Computed values

Formula; Symmetry; System; expt.; Theory; Remark; Ionisation energy [eV]
InGaSe2; #156; freestanding sheet, 3L; -; r²SCAN; doubtful; 5.55
alpha-germanium selenide; #62; freestanding sheet, 3L; GeSe (orthorhombic layered, Pnma): ionisation energy = 5.48 eV (XPS); HSE06@PBE; -; 4.78
chalcopyrite copper gallium diselenide; -; (110) facet, film thickness 8.0 Å; -; GGA-PBE; -; 5.15
HfC; P63mc; (10-10) surface, 9.8 Å film; -; HSE; doubtful: the step to a band edge, which was taken from another method's bands, may not hold here; 3.71
InGa2Al2P5; #44; (100) facet, film thickness 7.8 Å; -; GGA-PBEsol; -; 5.33
indium monoselenide; #58; (001) facet, film thickness 10.3 Å; -; LAK; -; 5.54
WMoSe4; #59; freestanding sheet, 2L; -; PBE+D3(BJ); -; 5.00
Cd2As2O7; -; (110) film, about 11 Å thick, with S for the outermost O; -; GGA-PBEsol; -; 6.83